According to DFT-r2SCAN, VCu3O4 (I-42m) has a lattice parameter a of 4.542 angstrom, a unit-cell edge length c of 8.940 angstrom, a mass per unit volume of 5.502 g/cm3 and a mean nearest-neighbour distance of 1.863 angstrom. According to DFT-PBEsol, scheelite-type MoCaO4 (I4_1/a) ((001)-plane biaxial strain: +2%, cell clamped out of plane) has a mean nearest-neighbour distance of 1.892 angstrom, a shortest O–neighbor distance in the first coordination shell of 1.783 angstrom and a largest O–ligand distance in the first coordination shell of 1.783 angstrom. According to SevenNet-l3i5 (machine-learned potential), Ni4Fe3V2 (C2/m) has a VRH shear modulus G of 59.40 GPa, a Young's modulus (Voigt–Reuss–Hill average) of 159.2 GPa, a νH of 0.340, a longitudinal wave speed cL in a polycrystal of 5.504 km/s, a S-wave velocity of the polycrystalline material of 2.712 km/s and a θD^el of 401.4 K. According to DFT-PBEsol, NbAl2Co (I4/mmm) (spins alternating (110) planes) has a mass per unit volume of 5.944 g/cm3 and a mean nearest-neighbour distance of 2.693 angstrom. According to DFT-HSE06, Tl2LaAcTe3Se (Pm) has a theoretical Eg of 1.80 eV. According to DFT (LDA), BiNa2Cs (Fm-3m) has a νH of 0.265, a longitudinal wave speed cL in a polycrystal of 2.623 km/s, a S-wave velocity of the polycrystalline material of 1.484 km/s and a θD^el of 155.2 K. At the PET-OMat-S (machine-learned potential) level, Cu4Ag3Co (Pmm2) shows a bulk modulus B0 of 115 GPa. According to DFT-PBEsol, WTiZr2Si4 (Pm) has a V/N of 15.7 Å³/atom. According to DFT-r2SCAN, SnTi3 (Pm-3m) (under biaxial strain of -0.8% in the (001) plane) has a V/N of 17.8 Å³/atom. According to PET-MAD-S 1.6 (machine-learned potential), ordered Hf0.5Ti0.5Rh3 (P4/mmm) (under biaxial strain of +2.4% in the (001) plane) has a strain energy Es of 15.36 meV per atom and a mean in-plane normal stress in the tension-positive convention of 6.762 GPa. According to DFT-r2SCAN, HfSc8P6 (R-3) (under 1.5 GPa) has a second-order elastic constant C33 of 98.52 GPa, a second-order elastic constant C44 of 61.88 GPa, a νH of 0.246, a longitudinal wave speed cL in a polycrystal of 6.064 km/s, a S-wave velocity of the polycrystalline material of 3.521 km/s and a θD^el of 427.5 K. According to DFT-PBEsol, In8CoSc2 (P4/mmm) has a second-order elastic constant C33 of 124.3 GPa, a second-order elastic constant C44 of 27.17 GPa, a νH of 0.308, a longitudinal wave speed cL in a polycrystal of 3.923 km/s, a S-wave velocity of the polycrystalline material of 2.068 km/s and a θD^el of 249.3 K. According to MACE-MPA-0 (machine-learned potential), ZnIr3Re2 (P4/mmm) (remark: without LO-TO splitting) has a maximum zone-center phonon frequency (no LO-TO splitting) of 199 cm^-1. According to optB88-vdW, In4Pt (Im-3m) (remark: without LO-TO splitting) has a maximum zone-center phonon frequency (no LO-TO splitting) of 176 cm^-1. According to PBEsol+DMFT, Co5Fe2 (R-3m) has a largest local d moment surviving at long times in the paramagnet of 1.543 μ_B, a largest equal-time local magnetic moment of any d shell of 2.291 μ_B and a QP mass enhancement of 2.594. According to optPBE-vdW, Ga6Ni2Co3Rh (I4/mmm) (under biaxial strain of +3% in the (110) plane) has a density of electronic states g(E) within roughly 0.4 eV on either side of the Fermi level of 0.600 states/eV per atom, a spin polarisation of the electronic states near the Fermi level of -4.55 % and a largest on-site spin moment of 0.420 μ_B. At the PBEsol+DMFT level, Sr2Cu3O5 (Cmmm) (+1% biaxial strain in the (010) plane) shows a largest local d moment surviving at long times in the paramagnet of 0.356 μ_B, a largest equal-time local magnetic moment of any d shell of 0.908 μ_B and a QP mass enhancement of 3.224. At the DFT-r2SCAN level, V5Nb (Cmmm) shows a density of electronic states g(E) within roughly 0.2 eV on either side of the Fermi level of 1.612 states/eV per atom, a VRH shear modulus G of 27.54 GPa, a Young's modulus (Voigt–Reuss–Hill average) of 78.72 GPa, a νH of 0.429, a longitudinal wave speed cL in a polycrystal of 5.701 km/s and a S-wave velocity of the polycrystalline material of 2.010 km/s. According to DFT-PBEsol, RuSi2 (P4/mmm) has a V/N of 14.2 Å³/atom. At the DFT-HSE06 level, SnSrO3 (Imma) (uniaxial [010] strain of +2.4%) shows a me* of 0.31 m₀. According to DFT (LDA), ScSrBaSbO6 (R3) (remark: doubtful: it includes the strain energy of another functional's geometry) has a formation enthalpy of -3.06 eV/atom. At the HSE12 level, simple hexagonal Si (initially P6/mmm) shows a V/N of 14.6 Å³/atom. In experiments on Si (Fd-3m), the volume is 20.02 Å³/atom (300 K, diffraction). At the DFT-PBEsol level, Al2Co (Fddd) (in the CoCd2 lattice) shows a magnetization M of 0.09 μB/atom. According to PET-MAD-S 1.6 (machine-learned potential), Al3Zn3Zr2 (Pmmm) ((100)-plane biaxial strain: +1.5%, cell clamped out of plane) has a strain energy Es of 5.199 meV per atom and a mean in-plane normal stress in the tension-positive convention of 3.187 GPa.